{"formula": "Ba1 Cd4 Na1", "sg": "#216", "xc": "DFT-r2SCAN", "atomic volume [Å³/atom]": 27.5}
{"formula": "Ba2 Hf1 O6 Sn1", "sg": "#225", "xc": "DFT-HSE06", "atomic volume [Å³/atom]": 14.2}
{"formula": "O5 V2", "sg": "#43", "xc": "DFT-r2SCAN", "atomic volume [Å³/atom]": 19.9, "lab value": "O5 V2 (Pmmn): volume 12.65 Å³/atom (diffraction)"}
{"formula": "B1 Co3 O5", "sg": "#10", "xc": "r²SCAN+U", "atomic volume [Å³/atom]": 9.4, "lab value": "B1 Co3 O5 (Pbam): volume 9.17 Å³/atom (diffraction)"}